DFT results

1. monoclinic BiSb3Se6 (space group Pm): r2SCAN+D3(BJ) (remark: without LO-TO splitting) top zone-centre optical mode 206 cm^-1
2. NaTlCdS2 (space group C2/m): r2SCAN (remark: without LO-TO splitting) top zone-centre optical mode 254 cm^-1
3. AgInGeSe4 (space group I-4), +1.5% uniaxial strain along [001]: HSE06 (remark: without LO-TO splitting) top zone-centre optical mode 281 cm^-1
4. tetragonal Cu2CaGeTe4 (space group I-42m): PBEsol (remark: doubtful: differences from other cells or methods may come from unequal k-meshes, smearings or other settings; without LO-TO splitting) top zone-centre optical mode 223 cm^-1
5. LiZrRhGe (space group F-43m): PET-OMAD-S (machine-learned potential) (remark: without LO-TO splitting) top zone-centre optical mode 398 cm^-1
6. trigonal GeBi4Te7 (space group P-3m1), -1.6% axial strain in the [11-20] direction: GFN1-xTB (tight binding) (remark: without LO-TO splitting) top zone-centre optical mode 196 cm^-1
7. tetragonal Rh4Zn3Al (space group I4/mmm): HSE06 (remark: without LO-TO splitting) top zone-centre optical mode 312 cm^-1
8. BaPbSe2 (space group P63/mmc): PBEsol (remark: without LO-TO splitting) top zone-centre optical mode 167 cm^-1
9. tetragonal LuCo2Ge2 (space group I4/mmm): BLYP (remark: without LO-TO splitting) top zone-centre optical mode 296 cm^-1
10. chalcopyrite zinc germanium arsenide: PBEsol (remark: without LO-TO splitting) top zone-centre optical mode 268 cm^-1; vs measured: highest zone-centre phonon = 276 cm⁻¹ (room-temperature micro-Raman)
11. monoclinic Rb2OsO2F4 (space group C2/m), applied [010]–[100] shear of +2.25%: r2SCAN+D3(BJ)-ATM (remark: without LO-TO splitting) top zone-centre optical mode 957 cm^-1
12. trigonal Hf3TaCN3 (space group P3m1): PET-OMat-S (machine-learned potential) (remark: without LO-TO splitting) top zone-centre optical mode 686 cm^-1